Calculated properties

At the HSE06 hybrid DFT level, SrSnO3 (Imma, #74) shows a computed maximum bandgap in the neighbourhood of the Fermi energy of 3.544 eV and a computed ε(lowest unoccupied) − ε(highest occupied) of 3.544 eV. In the lab, SrSnO3 (Pnma) shows a band gap of 3.9 eV (powder, 295 K, UV-Vis-NIR reflectance).

At the r2SCAN meta-GGA level, the SiGe (100) surface (C2, #5) (3.5 Å film, hydrogen-capped) shows a computed lowest direct band-gap energy E_dir of 4.014 eV.

According to HISS, the BaTiS4 (001) surface (C2/c, #15) (8.3 Å film) has an IP of 6.07 eV.

At the r2SCAN meta-GGA level, In2AlPBi2 (I-4m2, #119) shows a ρ of 6.145 g cm⁻³, an average distance from each atom to its closest neighbor of 2.683 angstrom and a mean nearest-neighbour (NN) distance of aluminum for a coordination number of 4 of 2.737 angstrom.

According to HSE06 hybrid DFT, In2PSb (C2, #5) has a computed lowest direct band-gap energy E_dir of 0.567 eV.

At the r2SCAN meta-GGA level, the Hf_Y defect in Y2RuNi (P4/mmm, #123) (1 in 16) shows a unit-cell edge length a of 3.381 angstrom, a cell length c of 6.706 angstrom, a doped-site bond distance d_avg, averaged over the 8 nearest neighbours of 2.786 angstrom and a lattice volume change on a per-atom basis of -0.976 %.

According to DFT-LDA, the CdHg4SSe4 (010) surface (Imm2, #44) (6.5 Å film) has an IP of 5.37 eV.

According to MACE-MPA-0 (machine-learned potential), Ir3Zn7 (C2/m, #12) has a volume per atom of 14.1 Å³/atom.

At the r2SCAN meta-GGA level, the AgAl3 (010) surface (Pmmn, #59) (6.0 Å film) shows a computed band gap E_g of 0.00 eV.

According to PET-OMat-S (machine-learned potential), Ni5GeAs2 (Immm, #71) has a volume per atom of 13.0 Å³/atom.

According to r2SCAN meta-GGA, the In_Ti defect in MgTiF6 (P-31c, #163) (1 in 6) has a total magnetic moment per cell of 1 μB and a highest spin moment of any atom of 0.124 μB.

According to HSE06 hybrid DFT, the neutral Vac_Si defect (next to 4 Co, 2 Ni and 2 Si) in Co2Ni2GeSi3 (Pm, #6) (32-atom cell, from the pure elements) (remark: doubtful: it includes the strain energy of another functional's geometry) has an E_f of 3.61 eV.